DFT results

According to DFT-PBEsol, P substituting for Ge (site 6 of 7) in SiGe7 in P3m1 (1 in 63) has a lattice constant a of 3.986 Å, a c of 13.01 Å, an average of the 4 shortest interatomic distances from the doping site of 2.398 Å and a volume change per atom of -0.014 %.
According to optB88-vdW, a Sb atom occupying an As lattice site (SbAs) (site 1 of 2) in Sn4As3 in R-3m (1 in 12) (remark: doubtful: it includes the strain energy of another functional's geometry) has a ΔE_sub of 0.24 eV.
At the DFT-PBE level, the (001) face of fcc iron (14.0 Å film) (remark: not the ground state) shows a theoretical bandgap of 0.00 eV. In the lab, bulk Fe (gamma, Fm-3m) shows a band gap of 0 eV (metallic, no gap).
According to DFT-PBEsol, the (010) face of Mg4ZnO5 in Immm (4.2 Å film) has a mean distance to the closest neighbouring atom of 2.105 Å, a film thickness t from the outermost nuclear positions of 2.291 Å and a shortest nearest-neighbor distance of 2.100 Å.
According to DFT-PBE, a neutral Ti interstitial in hexagonal BaTiO3 in P63/mmc (30-atom cell) has a largest displacement of a host atom of 0.602 Å.
At the MACE-MPA-0 (machine-learned potential) level, the (100) surface of TiPdSi2 in Pmn21 (5.9 Å film) shows a surface energy of 1.29 J/m2.
At the PBE+rVV10L level, the (100) face of lithium indium oxide in I4_1/amd (10.8 Å film) shows a valence band maximum below the vacuum level of 5.50 eV.
According to DFT-PBE, a neutral W-site vacancy (VW) in NbW2Si6 in C2/m (27-atom cell) has an average outward relaxation of the first-neighbor shell around the defect of -0.066 Å and a largest displacement of a host atom of 0.114 Å.
According to DFT-PBEsol, the (010) surface of AlAsN2O in Cc (11.6 Å film) has a mean distance to the closest neighbouring atom of 1.731 Å, a film thickness t from the outermost nuclear positions of 10.20 Å and a shortest nearest-neighbor distance of 1.662 Å.
At the DFT-PBE level, a Ga atom occupying a Si lattice site (GaSi) (8-fold site) in C49 titanium disilicide (under +1.5% of biaxial strain in the (010) plane, 6.25% Ga) shows a mean density of states in a window of roughly ±0.4 eV centred on E_F of 0.297 states/eV per atom.
At the Stillinger-Weber (force field) level, Zn5S3SeTe in Imm2 shows a K_0 of 87 GPa.
At the MACE-MPA-0+D3(BJ) (machine-learned potential) level, sulfur in C2 (remark: doubtful: it relaxed to a cell whose proportions differ from the given one's by over 8%) shows an average volume per atom of 27.0 Å³ per atom. In experiments on S (Fddd), the volume is 25.78 Å³/atom (diffraction).